| crystal | symmetry | system | functional | remark | result | experiment |
|---|---|---|---|---|---|---|
| MgCdSSe | P3m1 | +3% biaxial strain in the (0001) plane | HSE06 | - | calculated band gap 2.32 eV | - |
| ZnGa$_{2}$In | R$\bar{3}$m | - | PET-MAD-S 1.6 (machine-learned potential) | - | G$_{VRH}$ 8.42 GPa; Young's modulus E in the Hill approximation 23.96 GPa; C$_{11}$ 56.33 GPa; C$_{12}$ 44.94 GPa; C$_{13}$ 50.88 GPa; C$_{33}$ 78.95 GPa | - |
| Zn$_{2}$STe | R3m | biaxial ε$_{∥}$ = +2%, (10$\bar{1}$0) plane | PBEsol on HSE06 bands with spin–orbit coupling | - | one-third of the trace of the electron mobility tensor at room temperature 429.2 cm²/Vs; average in-plane electron mobility at room temperature (strain plane) 439.5 cm²/Vs; 300 K electron mobility, perpendicular to the plane of strain 408.6 cm²/Vs; directionally averaged hole mobility at room temperature 131.7 cm²/Vs; average hole mobility in the strained plane at room temperature 86.25 cm²/Vs; hole mobility perpendicular to the strained plane at room temperature 222.7 cm²/Vs | - |
| Cu2ZnCl4 | P-42m | - | PBEsol | - | ε$_{∞}$ (isotropic average) 4.156; directionally averaged long-wavelength refractive index 2.039 | - |
| CdK$_{4}$N$_{2}$ | R$\bar{3}$m | - | rMS-RPBEl | - | calculated band gap 0.72 eV | - |
| BaRuRhP2 | I-4m2 | - | HSE06 | - | near-Fermi-level density of states (DOS, window half-width ≈ 0.2 eV) 0.264 states/eV per atom; G$_{VRH}$ 57.65 GPa; Young's modulus E in the Hill approximation 145.4 GPa; C$_{11}$ 235.0 GPa; C$_{12}$ 85.99 GPa; C$_{13}$ 49.84 GPa | - |
| BaSb$_{2}$O$_{6}$ | P4/mmm | - | PET-OMAD-S (machine-learned potential) | - | lowest q = 0 optical phonon frequency ν$_{opt}$ (minus sign if imaginary) 93.75 cm⁻¹ | - |
| TaTi3C2 | Pm | - | PBEsol | - | polycrystalline longitudinal elastic wave velocity v$_{l}$ 5.775 km s⁻¹; v$_{t}$ (polycrystal) 2.744 km s⁻¹; θ$_{D}$ from the mean sound velocity 390.5 K | - |
| VNO$_{2}$F$_{6}$ | Cmmm | at 3 gigapascals | r²SCAN+D3(BJ) | doubtful | b 6.308 Å; shortest bond length from N to its first coordination sphere 1.113 Å; d$_{max}$ from N to its first coordination shell 1.113 Å; volume change -9.984 % | - |
| Ti$_{2}$Hf | P$\bar{6}$m2 | - | SCAN | - | V/N 18.4 Å^3/atom | - |
| Al4PAs3 | Amm2 | - | PET-OMat-S (machine-learned potential) | without LO-TO splitting | highest Γ-point phonon frequency 390 cm⁻¹ | - |
| Zr$_{2}$CO | R$\bar{3}$m | at 4 gigapascals | LDA | - | V/N 11.9 Å^3/atom | - |
| ZnRu$_{2}$W | Fm$\bar{3}$m | at 5 gigapascals | PBEsol+DMFT | - | calculated band gap 0.00 eV | - |
| AlScN$_{2}$ | P4/mmm | biaxial ε$_{∥}$ = +0.8%, (001) plane | PBEsol | - | lowest q = 0 optical phonon frequency ν$_{opt}$ (minus sign if imaginary) 171.1 cm⁻¹ | - |
| InCu$_{2}$Sc | Fm$\bar{3}$m | in the unit cell of GdCu$_{2}$In | PBEsol | - | calculated band gap 0.00 eV | - |
| MnCu$_{3}$ | R$\bar{3}$m | - | HSE12s | not the ground state | near-Fermi-level density of states (DOS, window half-width ≈ 0.2 eV) 0.326 states/eV per atom; spin polarisation of the electronic states near the Fermi level -30.71 %; largest atomic spin magnetic moment 4.512 Bohr magnetons | - |
| Pd$_{2}$LaCaAs$_{2}$ | P$\bar{3}$m1 | - | r2SCAN | doubtful: the average over energy may be far from the value at the Fermi level itself, and can even change the other way | near-Fermi-level density of states (DOS, window half-width ≈ 0.2 eV) 0.253 states/eV per atom | - |
| In$_{2}$C$_{3}$ | C2/m | - | HSE06 | - | lowest q = 0 optical phonon frequency ν$_{opt}$ (minus sign if imaginary) -96.05 cm⁻¹ | - |
| GaIn$_{2}$Sc$_{2}$N$_{5}$ | C2/m | - | PBEsol | - | formation enthalpy -0.74 eV atom⁻¹ | - |
| Ge4S3Se3Te2 | P3m1 | - | rVV10 | - | formation enthalpy -0.10 eV atom⁻¹ | - |
| NiSrSiN | P4/nmm | - | HSE06 | - | calculated band gap 0.00 eV | - |
| AlInPSb | P2$_{1}$/m | - | r2SCAN | - | compression modulus 62 GPa | - |
| In$_{2}$ScYN$_{4}$ | P2/m | - | PBEsol | - | V/N 12.6 Å^3/atom | - |
| CdZn3Se2Te2 | Cm | +3.6% biaxial strain in the (001) plane | HSE06 | - | lattice parameter a 16.36 Å; b 4.413 Å; c-axis lattice parameter 7.281 Å; theoretical density 5.264 g/cm^3; avg. NN distance r$_{NN}$ 2.565 Å; shortest bond length from Cd to its first coordination sphere 2.687 Å | - |
| MgGaAlSe2STe | P1 | - | PET-OMAD-S+D3(BJ) (machine-learned potential) | - | G$_{VRH}$ 19.48 GPa; Young's modulus E in the Hill approximation 50.26 GPa; largest normal-mode wavenumber at the simulation cell's Brillouin-zone center 410.3 cm⁻¹; E$_{mix}$ (ref. MgGaAlSe$_{3}$Te and MgGaAlS$_{3}$Te, both P1) 1.150 meV/atom; Poisson's ratio (Hill) 0.290; polycrystalline longitudinal elastic wave velocity v$_{l}$ 3.937 km s⁻¹ | - |
| Ga$_{2}$InBAs$_{4}$ | R3m | biaxial ε$_{∥}$ = -2.4%, (0001) plane | r2SCAN | - | near-Fermi-level density of states (DOS, window half-width ≈ 0.2 eV) 0.028 states/eV per atom; energy relative to the unstrained structure 12.85 meV/atom; avg. in-plane stress (+ = tension) -4.078 GPa | - |
| RbLaO2 | R-3m | - | PBEsol | - | lowest q = 0 optical phonon frequency ν$_{opt}$ (minus sign if imaginary) 62.15 cm⁻¹; average κ$_{L}$ at room temperature 4.484 W/(m·K); κ$_{L}$ (⊥ c, 300 K) 5.542 W/(m·K); c-axis phonon thermal conductivity κ$_{ph}$ at room temperature 2.368 W/(m·K); average lattice thermal conductivity of the isotopically pure crystal at room temperature 4.503 W/(m·K) | - |
| ordered In0.6Ga0.2Al0.2As | R3m, no. 160 | - | PET-MAD-S 1.6 (machine-learned potential) | - | V/N 26.2 Å^3/atom | - |
| Ta$_{2}$ZrC | P6$_{3}$/mmc | in the unit cell of ZrW$_{2}$C | r2SCAN | - | avg. NN distance r$_{NN}$ 2.376 Å; average distance from the Ta site to its 3 nearest neighbors 2.161 Å | - |
| NaKCsP | P$\bar{3}$m1 | - | DSH | - | calculated band gap 1.16 eV | - |
| tetragonal PdO | P42/mmc | +2% uniaxial strain along [001] | PBEsol | - | V/N 12.4 Å^3/atom | unstrained PdO (P42/mmc): volume 12.23 Å³/atom (diffraction) |
| Pt$_{8}$VNb | Cmmm | - | LDA | - | near-Fermi-level density of states (DOS, window half-width ≈ 0.2 eV) 1.055 states/eV per atom | - |